DFT results

Within DFT-LDA, the magnesium cadmium zinc sulfide MgCdZn2S4 (P-42m, no. 111) (+2% biaxial strain in the (001) plane) is found to have an atomic volume of 20.9 Å3/atom.
MgGa5O8 (F-43m) was studied in DFT (PBEsol), where its atomic volume equals 10.7 Å3/atom.
the magnesium mercury tin phosphide MgHgSn2P4 (I-4, no. 82) was studied in HSE06 hybrid DFT, where its atomic volume equals 25.1 Å3/atom.
Ca4SnAs7 (Cm) was studied in r2SCAN meta-GGA, where its atomic volume equals 23.6 Å3/atom.
intermetallic HfZr2Al (P4/mmm, no. 123) was studied in optPBE-vdW, where its atomic volume equals 20.9 Å3/atom.
the barium nitride BaN2 (I4/mmm, no. 139) was studied in DFT (PBEsol), where its atomic volume equals 17.7 Å3/atom. Experimentally, BaN2 (C2/c) has a volume of 18.39 Å³/atom (295 K, diffraction).
intermetallic MnPt (Pmma, no. 51) was studied in DFT (PBEsol) (remark: not the ground state), where its atomic volume equals 14.5 Å3/atom. In experiments on MnPt (P4/mmm), the volume is 14.66 Å³/atom (diffraction).
Within rev-vdW-DF2, the scandium telluride Sc2Te3 (P-3m1, no. 164) is found to have an atomic volume of 30.3 Å3/atom. In experiments on Sc2Te3 (Fddd), the volume is 29.41 Å³/atom (298 K, diffraction).
MgLaCu2Zn2 (P-3m1) was studied in SevenNet-0 (machine-learned potential), where its atomic volume equals 18.8 Å3/atom.
Within HSE06 hybrid DFT, the cobalt zirconium germanide Co2ZrGe2 (I4/mmm, no. 139) (+0.8% biaxial strain in the (110) plane) is found to have an atomic volume of 14.4 Å3/atom.
Within r2SCAN+rVV10, Nb3Cu2 (I4/mmm) (at 4 GPa) is found to have an atomic volume of 15.2 Å3/atom.
Within r2SCAN meta-GGA, BeZnSeTe (P3m1, no. 156) (at 1.5 GPa) is found to have an atomic volume of 22.2 Å3/atom.
intermetallic MgZrZn (P4/nmm, no. 129) was studied in r2SCAN meta-GGA, where its atomic volume equals 19.5 Å3/atom.
Within r2SCAN-L, intermetallic CaAu5 (F-43m, no. 216) is found to have an atomic volume of 20.3 Å3/atom.
the sodium yttrium bismuth telluride Na2YBiTe4 (P2/m, no. 10) was studied in r2SCAN meta-GGA, where its atomic volume equals 32.5 Å3/atom.
Within DFT (PBEsol), ZnIn2SnN4 (I-42m) is found to have an atomic volume of 14.4 Å3/atom.